Simulation summary

DD-PBE0 run on hexagonal CaHOBr in P63mc finished: theoretical lowest direct band-gap energy E_dir = 7.095 eV
PBEsol run on trigonal RhMgRbCl6 in P312 finished: theoretical lowest direct band-gap energy E_dir = 1.949 eV
M06-SX run on tetragonal CdBeO2 in P-4m2 finished: theoretical lowest direct band-gap energy E_dir = 2.752 eV, relative total energy (Pmn21 phase taken as zero) = 118.7 meV per atom
HSE06 run on tetragonal Cd2RbCsP2 in P4mm, with the lattice vectors of CsRbCd2As2 finished: theoretical lowest direct band-gap energy E_dir = 1.157 eV
WC run on KNbCl6 in R-3, at 8 GPa finished: theoretical lowest direct band-gap energy E_dir = 2.042 eV
LDA run on orthorhombic Sn2CdO5 in Cmcm finished: theoretical lowest direct band-gap energy E_dir = 0.622 eV
BLYP run on tetragonal ordered Cs0.5Rb0.5Cl in P4/mmm finished: theoretical lowest direct band-gap energy E_dir = 5.168 eV
GW (G0W0@HSE06) run on rhombohedral ordered In0.5Al0.5P in R3m, (11-20) biaxial strain, ε = +1% finished: theoretical lowest direct band-gap energy E_dir = 2.312 eV [observed: In0.5Al0.5P (zincblende random alloy, F-43m): smallest direct gap = 2.6 eV (film, low-temperature optical absorption)]
HSE06 run on hexagonal Zn3STe2 in P63mc finished: theoretical lowest direct band-gap energy E_dir = 1.333 eV, directional harmonic mean hole mass ⟨1/m_h*⟩⁻¹ = 0.300 mₑ
r2SCAN run on rhombohedral AlGa3PAs3 in R3m, (11-20) biaxial strain, ε = +2.4% finished: theoretical lowest direct band-gap energy E_dir = 1.012 eV
HSE06 run on monoclinic MgCaPO4F in C2/c finished: theoretical lowest direct band-gap energy E_dir = 7.691 eV
WC run on K3TaO8 in I-42m finished: theoretical lowest direct band-gap energy E_dir = 3.222 eV
PBEsol run on ZrMo2O8 in Pmn21, +0.8% biaxial strain in the (001) plane finished: theoretical lowest direct band-gap energy E_dir = 3.320 eV
HSE12s run on trigonal Ti2HfBa3O9 in P-3m1 finished: theoretical lowest direct band-gap energy E_dir = 4.157 eV
vdW-DF2 run on Mg2SSe in P-4m2, -1.2% uniaxial strain along [001] finished: theoretical lowest direct band-gap energy E_dir = 2.774 eV
DD-RSH-CAM run on ScTlSe2 in P63/mmc, on the lattice of YTlSe2 finished: theoretical lowest direct band-gap energy E_dir = 2.358 eV
DD-r2SCANH run on tetragonal rubidium telluride in P4/nmm finished: theoretical lowest direct band-gap energy E_dir = 3.289 eV
r2SCAN run on trigonal RhCdTlF6 in P312 finished: theoretical lowest direct band-gap energy E_dir = 2.522 eV
GW (G0W0@HSE06) run on CuIn2PSe2 in I-4m2, at 4 GPa finished: theoretical lowest direct band-gap energy E_dir = 0.735 eV
WC run on trigonal Al3AsSb2 in P3m1 finished: theoretical lowest direct band-gap energy E_dir = 0.368 eV
HSE06 run on trigonal Zn4Hg2SeTe5 in P3m1 finished: theoretical lowest direct band-gap energy E_dir = 0.666 eV
r2SCANh run on Al2BP3 in I-4m2, +4.5% shear strain between [001] and [110] finished: theoretical lowest direct band-gap energy E_dir = 1.839 eV
PBEsol run on orthorhombic AgK3O2 in Ibam finished: theoretical lowest direct band-gap energy E_dir = 1.867 eV
HSE06 run on cubic InAuYLi in F-43m finished: theoretical lowest direct band-gap energy E_dir = 1.252 eV